CdS in P63mc (at 4.5 GPa) was studied in DFT (PBE), where its hole mass (harmonic mean over directions) equals 0.323 m_e. Experimentally, CdS (wurtzite, zincblende) at ambient pressure has a hole mass of 0.8 m_e (300 K). Mg2SnSiN4 in I-4 was studied in r2SCAN meta-GGA, where its static permittivity equals 8.9. Within DFT (PBE), trigonal La5LuO9 in P3m1, no. 156 is found to have an energy of formation of -3.42 eV per atom. cubic Mg2LiGe in F-43m, no. 216 was studied in MS2 (remark: doubtful), where its density of states within about 0.2 eV of the Fermi level equals 0.391 states/eV per atom and its mean Fermi velocity equals 7.898 10⁵ m/s. Within PET-OMat-S (machine-learned potential), L1₀-ordered AgAu (-1% [100] uniaxial strain) is found to have an energy relative to the unstrained cell of 0.348 meV/atom and a uniaxial stress, positive in tension of -0.690 GPa. PbRu2SnO6 in P4/mmm (at 2 GPa) was studied in DFT (PBEsol), where its density of states within about 0.2 eV of the Fermi level equals 0.987 states/eV per atom. Within DFT (PBEsol), trigonal palladium ditelluride in P-3m1, no. 164 (biaxially strained by +2.4% in the (0001) plane) is found to have a density of states within about 0.2 eV of the Fermi level of 0.487 states/eV per atom, a mean Fermi velocity of 6.419 10⁵ m/s, an energy relative to the unstrained cell of 10.18 meV/atom and a mean in-plane stress, positive in tension of 2.817 GPa. Within DFT-LDA, trigonal K4SbTaO6 in P3, no. 143 is found to have a mean electron mass of 1.39 electron masses. AlPO4 in I-4 (-2.25% biaxial strain in the (001) plane) was studied in HSE06@PBE, where its calculated band gap equals 7.78 eV. As measured, unstrained AlPO4 (phase not stated) has an optical gap of 8.1 eV. Within DFT (PBE), monoclinic FeCo2NiB2 in Cm, no. 8 ((001)-plane biaxial strain: +2%, cell clamped out of plane) is found to have a net moment of 0.80 μB per atom. Within DFT (PBEsol), tetragonal ordered Sn0.2Si0.3Ge0.5 in I-4m2, no. 119 (biaxially strained by +2.4% in the (001) plane) (remark: doubtful) is found to have an energy relative to the unstrained cell of 9.371 meV/atom. rock salt hafnium carbide in Fm-3m, no. 225 was studied in DFT (PBEsol), where its Poisson's ratio (Hill average) equals 0.195, its longitudinal speed of sound in a polycrystal equals 6.306 km/s, its transverse speed of sound in a polycrystal equals 3.880 km/s and its elastic Debye temperature equals 553.0 K. In experiments on HfC (Fm-3m), the Poisson's ratio is 0.17 (298 K, approximate value) and the Debye temperature is 552 K (NaCl type, from elastic constants). Al2PSb in P-4m2 was studied in MACE-MPA-0 (machine-learned potential), where its shear modulus (Hill average) equals 34.45 GPa, its Young's modulus (Hill average) equals 89.13 GPa, its elastic constant C11 equals 122.0 GPa, its elastic constant C12 equals 38.55 GPa, its elastic constant C13 equals 56.19 GPa and its elastic constant C33 equals 102.2 GPa. monoclinic Sn3GeSi2N8 in Pm, no. 6 (biaxially strained by -2.4% in the (001) plane) was studied in PET-MAD-S 1.6 (machine-learned potential), where its volume equals 13.0 Å³ per atom. cubic cesium lead fluoride in Pm-3m, no. 221 (at the lattice parameters of CsCaF3) was studied in PET-OMat-S (machine-learned potential), where its lowest optical phonon at the zone centre (negative if imaginary) equals -128.9 cm⁻¹. Within revPBE, trigonal ordered Mg0.5Zn0.5O in P3m1, no. 156 (biaxially strained by +2% in the (0001) plane) is found to have a calculated band gap of 1.86 eV. Experiment gives Mg0.5Zn0.5O (alloy, P63mc) a band gap of 4.5 eV (film). Within DFT (PBE), V5B2Si in I4/mcm (-2% uniaxial strain along [110]) is found to have a density of states within about 0.4 eV of the Fermi level of 0.448 states/eV per atom, an energy relative to the unstrained cell of 5.779 meV/atom and a uniaxial stress, positive in tension of -8.332 GPa. tetragonal BaAg2Se2 in I4/mmm, no. 139 (biaxially strained by +2% in the (001) plane) was studied in DFT (PBE), where its volume equals 26.1 Å³ per atom. Within DFT (PBEsol), hexagonal lithium phosphide is found to have a lowest optical phonon at the zone centre (negative if imaginary) of 128.0 cm⁻¹. tetragonal SrCaRu2O6 in I-42m, no. 121 was studied in MACE-MPA-0 (machine-learned potential), where its volume equals 12.2 Å³ per atom. Within r2SCAN+D3(BJ), a two-dimensional crystal of boron arsenide is found to have an ionization potential of 5.08 eV. Within PET-OMAD-S (machine-learned potential), Ag2GaAlS4 in I-4 is found to have a volume of 20.8 Å³ per atom. Within LAK, rhombohedral Ag3Au3Pb2 in R3m, no. 160 is found to have a density of states within about 0.2 eV of the Fermi level of 0.262 states/eV per atom. trigonal WCrN2 in P3m1, no. 156 (at the lattice parameters of WMoN2) was studied in r2SCAN meta-GGA, where its net moment equals 0.52 μB per atom. Within PET-MAD-S 1.6 (machine-learned potential), rock salt scandium nitride is found to have an energy of formation of -2.23 eV per atom. When it is measured, the formation enthalpy is -284.5 kJ/mol (single crystal, 298 K). AgSbO2 in C2/m was studied in AM05, where its hole mass (harmonic mean over directions) equals 1.365 m_e. PdPtSbNa in P3m1 was studied in PET-MAD-S 1.6 (machine-learned potential) (remark: without LO-TO splitting), where its top optical phonon equals 224 cm⁻¹. orthorhombic MgMnSeTe in Pmm2, no. 25 was studied in HSE06 hybrid DFT (remark: not the ground state), where its calculated band gap equals 2.04 eV. tetragonal PdCu2O4 in I4_1/a, no. 88 was studied in PET-MAD-S 1.6 (machine-learned potential), where its volume equals 10.3 Å³ per atom. Within DFT (PBEsol), a sheet of Ga6TeSe2S3 (+0.8% uniaxial strain along a shortest lattice vector) (remark: doubtful) is found to have an electron affinity of 4.23 eV. Within HSE06 hybrid DFT, trigonal ScGa2AlN4 in P3m1, no. 156 (biaxially strained by +3.6% in the (0001) plane) is found to have a calculated smallest direct gap of 3.115 eV. Within DFT (PBEsol), trigonal InB2N3 in P3m1, no. 156 is found to have a volume of 8.7 Å³ per atom.